How well do first-principles methods describe orthorhombic FeSi2?

### Band gap
| source | value | notes |
|---|---|---|
| r2SCAN | 0.95 eV | calculated |
| LDA | 0.70 eV | calculated |
| PBEsol | 0.75 eV | calculated |
| HSE06+D3 | 1.75 eV | calculated |
| vdW-DF2 | 0.44 eV | calculated |
| revPBE+D3 | 0.87 eV | calculated |
| PBE0 | 2.33 eV | calculated |
| HSE06 | 1.60 eV | calculated |
| r2SCANh | 1.55 eV | calculated |
| HISS | 2.01 eV | calculated |
| PBE | 0.70 eV | calculated |
| DSH | 1.55 eV | calculated |
| WC | 0.74 eV | calculated |
| B3LYP | 1.77 eV | calculated |
| lab | 0.87 eV | direct, optical absorption |
| lab | 0.89 eV | β, direct, optical absorption |
| lab | 0.85 eV | β, direct, approximate |
| lab | 0.81 eV | beta (orthorhombic), single crystal, 70 K, optical transmission |

### Lattice thermal conductivity at 300 K
| source | value | notes |
|---|---|---|
| Boltzmann equation in the hybrid HSE06 | 29.03 W/(m K) | calculated |
| Boltzmann equation in r2SCAN | 26.91 W/(m K) | calculated |
| r2SCAN | 27 W/(m K) | calculated |
| lab | 11.5 W/(m K) | thermal conductivity, 293 K |

### Mean speed of sound
| source | value | notes |
|---|---|---|
| r2SCAN | 5.95 km/s | calculated |
| lab | 5.663 km/s | average sound velocity |

### Direct gap
| source | value | notes |
|---|---|---|
| HSE06 | 1.69 eV | calculated |
| PBE | 0.75 eV | calculated |
| HSEsol | 1.75 eV | calculated |
| TASK | 1.15 eV | calculated |
| PBE0 | 2.44 eV | calculated |
| DSH | 1.57 eV | calculated |
| GW (G₀W₀@r2SCAN) | 1.20 eV | calculated |
| PBEsol | 0.79 eV | calculated |
| HISS | 2.09 eV | calculated |
| revPBE | 0.75 eV | calculated |
| PBEsol0 | 2.45 eV | calculated |
| LDA | 0.76 eV | calculated |
| r2SCAN+D4 | 1.05 eV | calculated |
| r2SCAN | 1.02 eV | calculated |
| lab | 0.87 eV | smallest direct gap, β, 298 K, optical measurements |
| lab | 0.83 eV | smallest direct gap |
| lab | 0.89 eV | smallest direct gap, β, single crystal, n-type, extrapolated to 0 K, photoconductivity |
| lab | 0.85 eV | smallest direct gap, β, 298 K, optical measurements |

### Electronic dielectric constant
| source | value | notes |
|---|---|---|
| r2SCAN | 21 | calculated |
| r2SCAN shifted to the HSE06 gap | 17.6 | calculated |
| lab | 31.4 | - |
| lab | 27.6 | 298 K |
| lab | 23 | β |

### Density
| source | value | notes |
|---|---|---|
| r2SCAN | 5.08 g/cm³ | calculated |
| HSE06 | 5.148 g/cm³ | calculated |
| r2SCAN+rVV10 | 5.1 g/cm³ | calculated |
| HSEsol | 5.24 g/cm³ | calculated |
| PBEsol | 5.1 g/cm³ | calculated |
| lab | 4.74 g/cm³ | - |
| lab | 4.929 g/cm³ | β |
| lab | 4.75 g/cm³ | pycnometry |